compound, symmetry, system, functional, remark, result, measured
SmNi4In, F-43m, -, r²SCAN, -, mean atomic volume 15 Å³ per atom, -
Heusler Ru2NbGa, Fm-3m, -, r²SCAN, -, N(EF) divided by the mean N(E) on the emptier side 0.090; avg. density of states g(E) (emptier side) 0.47 per eV per atom, -
Li₃ScCl₆, C2/m, -, HSE06, -, theoretical bandgap 5.4 eV, -
Ca₂MnRuGe₂, P4̄m2, -, r²SCAN, -, net spin moment 0.0 μB per atom, -
LiCuPdI₆, R3, -, HSE06, -, theoretical bandgap 0.9 eV, -
LiAlMo₄O₈, F4̄3m, -, r²SCAN+U, -, theoretical density 6.08 g/cm^3; energy relative to the most stable decomposition products 285 meV atom⁻¹, -
SmBi3, Pm-3m, compare: mixture, LDA, 4f levels left out, theoretical Kohn–Sham gap in the local-density approximation (LDA) 0.00 eV, -
K₉(CN₂)₄(N₃), P1̄, -, r²SCAN, -, mean atomic volume 19 Å³ per atom, -
Mg(N₃)₂ (magnesium diazide), P2/m, -, a fit to the RPA's screening (on r²SCAN's bands), -, inverse screening radius 1.26 Å⁻¹, -
anti-K2NiF4-type K₄OBr₂, -, -, r²SCAN, -, mean atomic volume 31 Å³ per atom, volume = 31.25 Å³/atom (diffraction)
NaCuBr4, P-1, -, HSE06, -, theoretical Eg (direct) 1.03 eV, -
C15 ZrNi₂, -, -, PBE, -, theoretical density 8.19 g/cm^3; energy relative to the most stable decomposition products 53 meV atom⁻¹; cohesive energy 5.66 eV atom⁻¹; D(EF) 1.10 per eV per atom, -
3R-calcium digermanide, R3̄m, -, r²SCAN, -, theoretical density 4.29 g/cm^3; energy relative to the most stable decomposition products -56 meV atom⁻¹; cohesive energy 3.84 eV atom⁻¹; D(EF) 0.15 per eV per atom, -
Cs₂SnAs₂S₆, P3̄m1, -, r²SCAN+rVV10, -, theoretical density 3.89 g/cm^3; energy relative to the most stable decomposition products -33 meV atom⁻¹; cohesive energy 3.46 eV atom⁻¹, -
rock-salt BaO, Fm-3m, "gap: G0W0, wavelength: 589, thickness: 500", "r²SCAN with independent particles and G0W0's gap, at long wavelengths", -, long-wavelength refractive index (IPA) 1.88; long-wavelength birefringence in the independent-particle approximation 0.000, "refractive index = 1.98 (at 589 nm, made by fusion)"
KCuO₂ (potassium cuprate(III)), Cmcm, -, DD-r²SCANH with spin-orbit coupling, -, lowest direct band-to-band transition energy minus band gap in DD-r2SCANH 0.37 eV, -
NaBaI₃, Cmcm, -, "diffusion Monte Carlo on cohesion (with LDA's fixed nodes, against r²SCAN)", -, cohesive energy correction ΔE_coh from diffusion quantum Monte Carlo 0.11 eV atom⁻¹, -
CoMnSe₂, I4̄2d, -, r²SCAN, -, energy separation between spin-up and spin-down conduction band minima 0.74 eV, -
BaPd5As3, Cmcm, -, r²SCAN, -, mean atomic volume 19 Å³ per atom, -
Tb₇MnI₁₂, R3̄, -, r²SCAN+rVV10, -, mean atomic volume 37 Å³ per atom, -
Si₃H₃OBr₇·2H₂O, P1, -, r²SCAN+D4, -, E_form -0.9 eV atom⁻¹, -
ZrTc₂, P6₃/mmc, -, r²SCAN, -, E_form -0.4 eV atom⁻¹, -
Rb2NiBr6, P2/m, -, HSE06, -, theoretical Eg (direct) 2.79 eV, -
BaLaNiRuO₆, R3, -, PBEsol, -, maximum local magnetic moment 1.40 μB; spontaneous magnetization 0.00 T; min(E_non-FM) − EFM -82 meV per magnetic atom, -
CsMnCrSe2, P42/mmc, -, r²SCAN, -, theoretical density 4.98 g/cm^3; energy relative to the most stable decomposition products 23 meV atom⁻¹; cohesive energy 3.51 eV atom⁻¹, -
TlV2Se2F, P4/mmm, -, r²SCAN, -, maximum local magnetic moment 2.04 μB; spontaneous magnetization 0.00 T; min(E_non-FM) − EFM -351.7 meV per magnetic atom, -
ilmenite-type zinc metatitanate, -, -, r²SCAN, -, r2SCAN-calculated ε_inf 5.32, -
EuRu2P2, I4/mmm, -, PBE, -, theoretical bandgap 0.0 eV, -
LiFe(AsO₄)F, P1̄, -, r²SCAN+U, -, mean atomic volume 12 Å³ per atom, -
CsSnF₃ (cesium trifluorostannate), R3m, -, r²SCAN, -, E_form -2.7 eV atom⁻¹, -
rutile cobaltous fluoride, -, -, r²SCAN+rVV10, -, E_form -2.3 eV atom⁻¹, "formation enthalpy = -671.5 kJ/mol (tetragonal, 298 K)"
CaMnS2, P4/nmm, -, r²SCAN, -, mean atomic volume 23 Å³ per atom, -